Computed values

Within rVV10, CCl₃F (No. 62) (remark: doubtful) is found to have an electron effective mass of 3.85 m_e.

Within HSE06 hybrid DFT, MgZr₂Pt₉ (No. 123) (-1% biaxial strain in the (110) plane) is found to have a density of states within about 0.4 eV of the Fermi level of 0.413 states/eV per atom, an energy relative to the unstrained cell of 4.012 meV/atom and a mean in-plane stress, positive in tension of -4.075 GPa.

Within PET-OMat-S (machine-learned potential), TiTa₂NiSi₄ (No. 25) is found to have a formation energy of -0.31 eV/atom.

Within GGA-PBEsol, KLiMnO₂ (No. 12) (no spin) is found to have a lattice constant a of 10.85 Å, a lattice constant b of 3.299 Å, a lattice constant c of 7.939 Å, a density of 3.510 g/cm³ and a mean distance to the nearest neighbour of 2.014 Å.

Ba₃SnO₄ (No. 25) was studied in GGA-PBEsol (remark: doubtful), where its static dielectric constant equals 37.3.

Within PET-OMat-S (machine-learned potential), ReWCr10 (P-1) (+3% biaxial strain in the (001) plane) is found to have a volume of 12.8 Å³/atom.

Within v2-sregTM, Pd2PtNi9 (P4/mmm) (on the lattice of Fe2PtNi9) is found to have a calculated band gap of 0.00 eV.

In the lab, unstrained Ge3Bi2Te6 (R-3m) shows a band gap of 0.24 eV (0 K, intrinsic conductivity against temperature). Within HSE12, Ge3Bi2Te6 (R3m) (+1.5% uniaxial strain along [11-20], other dimensions held) is found to have a calculated band gap of 0.00 eV.

Within MACE-MPA-0 (machine-learned potential), La₂Bi₄O₉ (No. 5) is found to have a formation energy of -2.13 eV/atom.

CBr2Te4 (Pna21) was studied in DFT-LDA, where its calculated band gap equals 0.63 eV.

Within PBEsol+DMFT, LaNi₇O₁₂ (No. 204) (at 6 GPa) is found to have a largest lasting moment of a d shell in the paramagnet of 1.106 μB and a largest instantaneous moment of a d shell of 1.426 μB.

MnNiSi (P63/mmc) (at 1.5 GPa) was studied in HSE06 hybrid DFT (remark: doubtful), where its volume equals 12.3 Å³/atom.

Within DD-RSH-CAM, Cs₂SrTe₂O₈ (No. 166) (on the lattice of Cs2SrSe2O8) is found to have a calculated band gap of 7.02 eV.

Within PBEsol+DMFT, ZnMnSi (No. 129) (remark: not the ground state) is found to have a largest lasting moment of a d shell in the paramagnet of 1.794 μB and a largest instantaneous moment of a d shell of 2.500 μB.

Within GGA-PBEsol, Ru₅Co (No. 10) (on the lattice of Fe5Co) is found to have a mean distance to the nearest neighbour of 2.357 Å and a mean distance from the Ru site to its 8 nearest neighbours of 2.441 Å.

Within HSE06 hybrid DFT, FeRh2Te4 (P-1) is found to have a density of states within about 0.4 eV of the Fermi level of 0.254 states/eV per atom and a largest spin moment on one atom of 3.455 μB.

Within rVV10, HfSnS₂Se₂ (No. 12) (remark: without LO-TO splitting) is found to have a highest zone-center phonon of 283 cm-1.

Fe₂Zn₃Ge (No. 194) was studied in GGA-PBEsol, where its density of states within about 0.4 eV of the Fermi level equals 0.584 states/eV per atom, its spin polarisation near the Fermi level equals -65.02 % and its largest spin moment on one atom equals 2.491 μB.

Within SevenNet-0 (machine-learned potential), Zr2Co6B (Fm-3m) is found to have a shear modulus (Hill average) of 33.52 GPa, a Young's modulus (Hill average) of 94.37 GPa, an elastic constant C11 of 231.6 GPa, an elastic constant C12 of 139.6 GPa, an elastic constant C44 of 27.07 GPa and a Poisson's ratio (Hill average) of 0.408.

Rb3LiAg2Bi2 (Pm) was studied in PET-OMat-S (machine-learned potential) (remark: without LO-TO splitting), where its highest zone-center phonon equals 202 cm-1.

Within rVV10, NbMn₂Te₆ (No. 12) (remark: without LO-TO splitting) is found to have a highest zone-center phonon of 244 cm-1.

CB4Cl6O (R3m) (+4.5% shear strain between [0001] and [11-20]) was studied in rev-vdW-DF2, where its energy relative to the unstrained cell equals 0.534 meV/atom and its shear stress equals 0.177 GPa.

Within r2SCAN+D3(BJ), CBrAs (No. 160) is found to have a formation energy of 0.95 eV/atom.

Within rVV10, PuPt₅ (No. 160) is found to have a magnetic moment of 0.00 μB/atom.